Simulation summary

We ran SevenNet-0 (machine-learned potential) on HfZr2TiO8 (Cm, monoclinic) and found that its enthalpy of formation is -3.33 eV/atom.
When Sr3AsSb (Pm-3m) (at 2 GPa) is calculated with PBEsol, the V/N is 36.1 Å^3/atom.
We ran rSCAN on La2CuAl (P4/mmm, tetragonal) (remark: doubtful: it includes the strain energy of another functional's geometry) and found that its enthalpy of formation is -0.26 eV/atom.
When Mn2IrC2 (Cmcm) is calculated with PBE, the V/N is 10.5 Å^3/atom.
When cotunnite (PbCl2) (Pnma) (+1.2% biaxial strain in the (010) plane) is calculated with PBE, the V/N is 28.3 Å^3/atom. As measured, unstrained PbCl2 (Pnma) has a volume of 25.91 Å³/atom (diffraction).
When AgIn2 (C2/m, monoclinic) is calculated with PET-MAD-S 1.6 (machine-learned potential) (remark: doubtful), the enthalpy of formation is 0.01 eV/atom.
We ran rev-vdW-DF2 on ZnSn2GeO4 (Cm, monoclinic) and found that its ρ is 5.527 g/cm^3, its average nearest-neighbor distance ⟨dNN⟩ is 2.053 Å, its unit-cell parameter a is 5.432 Å, its unit cell dimension b is 5.412 Å, its c-axis lattice parameter is 9.316 Å and its conventional unit-cell parameter β is 105.4 deg.
We ran LDA on cobalt blue (CoAl2O4) (-2.4% uniaxial strain parallel to [110]) (remark: doubtful) and found that its orientationally averaged effective hole mass (harmonic average) is 3.845 mₑ.
We ran PET-OMat-S (machine-learned potential) on MgSiO3 (Pnma, orthorhombic) and found that its total energy with respect to the P21/c structure is 210.8 meV/atom.
We ran PW91 on MoIrGe2 (P21) (-1.6% biaxial strain in the (001) plane) and found that its electronic DOS in a window of about ±0.2 eV centered on the Fermi energy is 0.612 states/eV per atom.
When Cd4ZnTe5 (R3m, rhombohedral) is calculated with Stillinger-Weber (force field), the V/N is 32.7 Å^3/atom.
We ran LDA (VWN) on LaCu4Ni (Cmmm, orthorhombic) (ε_biax = -3% in the (001) plane) and found that its electronic DOS in a window of about ±0.2 eV centered on the Fermi energy is 0.532 states/eV per atom.
When ScMg2Se3F (P-6m2, hexagonal) (biaxially strained by +3% in the (0001) plane, cell otherwise fixed) is calculated with CHGNet 0.3.0 (machine-learned potential), the strain energy per atom is 17.30 meV/atom and the average in-plane stress (σxx + σyy)/2 (tensile > 0) is 4.377 GPa.
When LaSbFe2O6 (R32, rhombohedral) is calculated with PBE (remark: doubtful: it includes the strain energy of another functional's geometry), the enthalpy of formation is -1.76 eV/atom.
When Sn4Se3Te (R-3m) is calculated with PBE, the V/N is 29.4 Å^3/atom.
When α-MoCl3 (C2/m, monoclinic) (ε_biax = -2.4% in the (001) plane) is calculated with rVV10, the V/N is 22.0 Å^3/atom. As measured, unstrained MoCl3 (C2/m) has a volume of 22.22 Å³/atom (diffraction).
When Zr4AgCu (C2/m, monoclinic) (biaxially strained by +2.25% in the (010) plane, cell otherwise fixed) is calculated with r²SCAN, the calculated band gap Eg is 0.00 eV.
When Sr3NbRu2O9 (Cmmm, orthorhombic) is calculated with LDA, the magnetic moment per atom is 0.11 μ_B/atom.
We ran PET-OMat-S (machine-learned potential) on Hf2GeSn (R3m, rhombohedral) and found that its single-crystal elastic constant C11 is 85.89 GPa, its single-crystal elastic constant C12 is 80.11 GPa, its single-crystal elastic constant C13 is 89.31 GPa, its single-crystal elastic constant C33 is 158.9 GPa and its single-crystal elastic constant C44 is 28.98 GPa.
We ran optB86b-vdW on RuCoNiSi6 (P3m1, trigonal) (external pressure of 4.5 GPa) and found that its V/N is 13.3 Å^3/atom.
We ran PBE+U on K4Ni3ZnF12 (Im-3m, cubic) and found that its unit-cell parameter a is 8.163 Å.
We ran PET-OMAD-S (machine-learned potential) on TiMoN2 (P-6m2, hexagonal) (remark: without LO-TO splitting) and found that its highest phonon wavenumber at q = 0 (without LO–TO splitting) is 605 cm^-1.
We ran PBE+U on Na4CrF7 (F-43m) and found that its enthalpy of formation is -2.92 eV/atom.
We ran TPSS on Ge3SnO8 (C2/m, monoclinic) (remark: doubtful: it includes the strain energy of another functional's geometry) and found that its enthalpy of formation is -1.70 eV/atom.
We ran PBEsol on KInCu2O4 (Amm2, orthorhombic) and found that its enthalpy of formation is -0.82 eV/atom.
We ran SevenNet-l3i5 (machine-learned potential) on PdNiCo2Sn4 (P-3m1, trigonal) (remark: without LO-TO splitting) and found that its highest phonon wavenumber at q = 0 (without LO–TO splitting) is 229 cm^-1.
When HfZrGe2O8 (Pmm2, orthorhombic) is calculated with PBE (remark: doubtful: it includes the strain energy of another functional's geometry), the enthalpy of formation is -2.15 eV/atom.
We ran PBEsol on ScAlO3 (R-3c, rhombohedral) (external pressure of 20 GPa) and found that its orientationally averaged effective hole mass (harmonic average) is 0.896 mₑ.
When Sn4S7Se (R3m, rhombohedral) is calculated with PBE0@PBE, the calculated min. direct gap is 2.429 eV.
When Pb4SSeTe2 (Pm, monoclinic) is calculated with r²SCAN, the calculated min. direct gap is 0.401 eV.
When HfZr4N5 (Immm, orthorhombic) is calculated with SevenNet-0 (machine-learned potential), the V/N is 12.2 Å^3/atom.
We ran PBE+D3(BJ) on rock-salt ZnO (remark: doubtful) and found that its average nearest-neighbor distance ⟨dNN⟩ is 2.147 Å and its average nearest-neighbor distance at the 2-coordinate Zn site is 2.147 Å.